Formula  Space group  Case  Method  Remark  Result  experiment
(100)-oriented LiO6ScSi2 surface  No. 15  terminated by half a plane of O, with O, Si, half a plane of O and LiSc beneath, from the bulk band edges  DFT (r2SCAN)  -  E_vac − E_VBM 8.48 eV  -
F2La3NbO4Se2  No. 62  fluorine vacancy, site 4c at 0.06 0.25 0.83  r²SCAN with HSE06 band edges  further charges may be stable; By its imaginary polar vibration the perfect crystal would distort at 0 K, and these numbers are for the undistorted form  spectral width of the emission at T = 300 K (h⁺ capture, initial q = 0) 0.53 eV  -
baddeleyite-type hafnium dioxide  -  complex of calcium incorporated on the hafnium sublattice and nitrogen incorporated on the oxygen sublattice  hybrid DFT (HSE06)  the host may rearrange around Ca_Hf–N_O(+4); Ca_Hf–N_O(+4) may not be converged  (4+/3+) CTL above the VBM 0.71 eV; (4+/3+) CTL below the CBM 4.98 eV  -
(111)-oriented L12 Cu3Pt surface  -  Cu3Pt-terminated, with Cu3Pt beneath  DFT (r2SCAN)  -  workfunction 4.98 eV  -
cubic scandium(III) oxide  -  complex of nitrogen incorporated on the oxygen sublattice and silicon incorporated on the scandium sublattice  DFT (r2SCAN)  -  (5+/4+) CTL above the VBM -0.03 eV; (4+/3+) CTL above the VBM 0.54 eV; (3+/2+) CTL above the VBM 1.09 eV; (2+/+) CTL above the VBM 1.03 eV; (+/0) CTL above the VBM 1.42 eV; (0/2-) CTL above the VBM 4.43 eV  -
(100)-oriented rock-salt sodium bromide surface  -  NaBr-terminated, with NaBr beneath, from the bulk band edges  r²SCAN+rVV10  -  CBM depth below vacuum 1.59 eV  NaBr (Fm-3m): electron affinity = 0.4 eV (experimental parameter quoted from the review by Poole et al.)
Ti2GeSi  P21/m  Ge and Si on each other's sites, charge: 0  DFT (r2SCAN)  -  E_f (close antisite pair) 0.16 eV  -
Ga2SSi  No. 122  boron incorporated on the silicon sublattice, in the growth that favours it most  r²SCAN with HSE06 band edges  -  defect formation energy E^f for a mid-gap Fermi level 0.64 eV  -
Al4GeO8  No. 12  neutral aluminum vacancy, site 4i at 0.46 0 0.29, Al-rich  DFT (r2SCAN)  -  formation energy 12.76 eV  -
(101)-oriented Bi2Cu2O2STe surface  No. 99  Te-terminated, with O beneath, from the bulk band edges  DFT (r2SCAN)  -  CBM depth below vacuum 4.64 eV  -
ordered SrHf0.75Zr0.25O3  No. 2  one hafnium and one zirconium atom with their lattice sites swapped, charge: 0  DFT (r2SCAN)  -  E_f (close antisite pair) 0.00 eV  -
(31-2)-oriented Mg4MnO5 surface  No. 12  Mg4MnO5-terminated, with Mg4MnO5 beneath  r²SCAN+U  -  calculated surface gap 2.37 eV  -